r2SCAN run on MnPd12Sc3 (P4/mmm) finished: Mn–Pd nearest-neighbor distance = 2.76 Å, nearest-neighbour Pd–Pd distance = 2.76 Å, Sc–Pd nearest-neighbor distance = 2.80 Å
r2SCAN run on MnNi2 (Cmcm) finished: formation energy = -0.2 eV/atom
r2SCAN run on TiZn3 (P6_3/mmc) finished: real part of the dielectric constant at a wavelength of 633 nm = 1.4, imaginary relative permittivity (2nk) at 633 nm = 15
r2SCAN+rVV10 run on CuSc5Te8 (F-43m) finished: elastic tensor component C11 = 67.8 GPa, elastic tensor component C12 = 46.8 GPa, elastic tensor component C44 = 20.3 GPa
r2SCAN run on B2Nb2Ru5Si (P4/mbm) finished: ρλ along the worst axis = 56.7 ×10⁻¹⁶ Ω m²
r2SCAN run on BaIn6La (Pmm2) finished: Drude plasma frequency = 3.50 eV, rms band velocity at the Fermi level = 5.81 ×10⁵ m/s, resistivity–mean free path product (ρλ) = 25.7 ×10⁻¹⁶ Ω m², minimum plasma frequency = 2.41 eV, max. plasma freq. = 3.95 eV, ρλ product along the best axis = 20.7 ×10⁻¹⁶ Ω m²
r2SCAN run on Ac2CsF7 (Cmmm) finished: CBM effective mass = 0.57 m0
r2SCAN+rVV10 run on Cs3K2AgBi2 (R-3m) finished: formation energy = -0.5 eV/atom
r2SCAN run on Er2Ge2Mg (P4/mbm) finished: ρλ along the worst axis = 45.7 ×10⁻¹⁶ Ω m²
r2SCAN run on Zr2Co (I4/mcm) finished: incompressibility = 108 GPa; vs experiment: bulk modulus 100 GPa (tetragonal CuAl2-type, 303 K, high-pressure synchrotron XRD)
r2SCAN+U+rVV10 run on Br2CoF2Rb2 (C2/m) finished: mean atomic volume = 24 Å^3/atom
r2SCAN run on FeMoTa6 (I4/mmm) finished: mean net atomic charge of Ta from Bader analysis = 0.23 e, mean net atomic charge of Mo from Bader analysis = -0.68 e, mean net atomic charge of Fe from Bader analysis = -0.68 e
r2SCAN+rVV10 run on ordered La4Sb2.5As0.5 (I-4) finished: per-atom electron population of the occupied La(5d) states = 2.2, occupied La 5d band center relative to the Fermi level = -2.07 eV, per-atom electron population of the occupied La(4f) states = 0.2, occupied La 4f band center relative to the Fermi level = -1.74 eV, per-atom electron population of the occupied Sb(5s) states = 1.5, occupied Sb 5s band center relative to the Fermi level = -9.27 eV
r2SCAN run on Cr3FeRh12 (P4/mmm) finished: mean atomic volume = 14 Å^3/atom
HSE06 run on Sr3TeO6 (R-3) finished: computed energy gap = 5.2 eV
r2SCAN run on Ir2Mg2Zn3 (C2/m) finished: absorption cross section per unit volume of a small sphere in water from 400 to 700 nm = 16 μm²/μm³, absorption cross section per unit volume of a small sphere in water from 700 to 1350 nm = 5.4 μm²/μm³